cubic NbIrTiAl in F-43m, same cell size and shape as NbIrCuAl | HSE06 hybrid DFT | calculated energy gap 0.00 eV
BeZn3S2Se2 in Amm2 | WC | average electron effective mass 0.17 m0
tetragonal La3FeSb in P4mm | optB88-vdW (remark: without LO-TO splitting) | highest phonon wavenumber at q = 0 (without LO–TO splitting) 129 cm-1
RbBrCl2 in R-3m | PBE0 | lowest zone-center optical phonon frequency (negative if imaginary) 44.43 cm-1
tetragonal Zr2CuSn in P4/mmm, same cell size and shape as Ti2CuSn | SevenNet-l3i5 (machine-learned potential) | lowest zone-center optical phonon frequency (negative if imaginary) 135.6 cm-1
tetragonal Sr2Li3Al4Si in P-4m2 | mBEEF | electronic DOS in a window of about ±0.2 eV centered on the Fermi energy 0.377 states/eV per atom
tetragonal CoCuAl2 in P4/mmm | PET-OMat-S (machine-learned potential) | elastic tensor component C44 112.4 GPa | VRH Poisson's ratio 0.309 | longitudinal sound speed in the polycrystalline material 6.203 km s⁻¹ | vt (polycrystal) 3.261 km s⁻¹ | θD from elastic constants 469.4 K
rhombohedral TaW2B6 in R-3m | r²SCAN+rVV10 (remark: doubtful: the cell and its end members may not have kept one structure) | E_mix (ref. TaB2 and WB2, both P6/mmm) -17.30 meV per atom
tetragonal CsMgP in P4/nmm | DFT-LDA | ΔEf -0.79 eV per atom
trigonal Ba3OS2 in P-3m1 | GGA-PBEsol | θD from elastic constants 238.9 K
CdAlSbSe in R3m | MGGAC | average electron effective mass 0.19 m0
Ta2NbNi in P4/mmm | r2SCAN meta-GGA | mean atomic volume 16.1 Å³/atom
ZnPI in Cmcm | rVV10 | B0 30 GPa
ScGa4AlSb6 in P3m1 | r²SCAN+D3(BJ)+SOC | mean atomic volume 29.6 Å³/atom
tetragonal LiLa2AuO2Te2 in P-4m2, +0.75% (001) biaxial strain | HISS | calculated energy gap 2.38 eV
K2LiAlH6 in Fm-3m, -0.8% biaxial strain in the (001) plane | r²SCAN+D3(BJ)-ATM | mean atomic volume 11.4 Å³/atom
cinnabar-type mercury telluride, -1% (11-20) biaxial strain | DD-r²SCANH | calculated energy gap 1.24 eV; vs expt.: unstrained HgTe (zincblende, F-43m): band gap = 0.0 eV (298 K, zero-gap, direct)
orthorhombic Ir2AgZn3 in Cmmm | SOGGA | ΔEf -0.14 eV per atom
tetragonal V3Pd2 in I4/mmm | GGA-PBEsol | mean atomic volume 13.6 Å³/atom
CaAgRhH6 in F-43m, +1.5% uniaxial strain along [001], other dimensions held | HSE06 hybrid DFT | calculated energy gap 3.37 eV
tetragonal SnSe3 in P4/mmm | GGA-PBEsol | mean atomic volume 23.8 Å³/atom
MgNa2SnS4 in I-4 | GGA-PBEsol (remark: doubtful: it relaxed to a cell whose proportions differ from the given one's by over 8%) | direction-averaged hole mass mh (harmonic mean) 0.723 m0 | Hill-averaged shear modulus GH 7.55 GPa | VRH Young's modulus 20.59 GPa | elastic tensor component C11 61.52 GPa | elastic tensor component C12 25.43 GPa | elastic tensor component C13 26.28 GPa
hexagonal Zr2N2Te in P63/mmc, +1% (0001) biaxial strain | rev-vdW-DF2 | electronic DOS in a window of about ±0.2 eV centered on the Fermi energy 0.109 states/eV per atom
orthorhombic HfPbO4 in Pmmm | DFT-LDA | mean atomic volume 13.0 Å³/atom
trigonal Mg3STe2 in P-3m1 | HSE06 hybrid DFT | calculated minimum direct energy gap 2.003 eV
Zr2Nb4C3 in P-3m1 | r2SCAN meta-GGA | mass density 7.260 g/cm^3 | nearest-neighbor distance averaged over all atoms 2.224 Å | unit-cell edge length a 3.186 Å | unit-cell parameter c 15.36 Å | average Zr-site bond length (3 nearest neighbors) 2.303 Å
LaYTa2O8 in C2 | GGA-PBEsol (remark: doubtful) | average electron effective mass 1.32 m0
tetragonal Mg5Pd in P4/mmm | HSE06 hybrid DFT | calculated energy gap 0.00 eV
3R-WS2 in R3m, +2.4% uniaxial strain along [11-20] | r²SCAN+D3(BJ) | mean atomic volume 18.2 Å³/atom; vs expt.: unstrained WS2 (R3m): volume = 17.74 Å³/atom (diffraction)
rhombohedral Cd4SSeTe2 in R3m, -1% (0001) biaxial strain | HSE06 hybrid DFT | out-of-plane strain ε⊥ for the (0001) orientation 0.800 %
Ca3CoC4 in C2/m, -1% biaxial strain in the (100) plane | PET-OMat-S (machine-learned potential) (remark: doubtful: it relaxed to a cell whose proportions differ from the given one's by over 8%; without LO-TO splitting) | highest phonon wavenumber at q = 0 (without LO–TO splitting) 1636 cm-1
spinel nickel germanate, (001)-plane biaxial strain: +2%, cell clamped out of plane | optB86b-vdW | highest spin moment of any atom 1.556 μ_B; vs expt.: unstrained Ni2GeO4 (cubic, Fd-3m): ordered moment = 2.2 μB (for Ni, 4.2 K)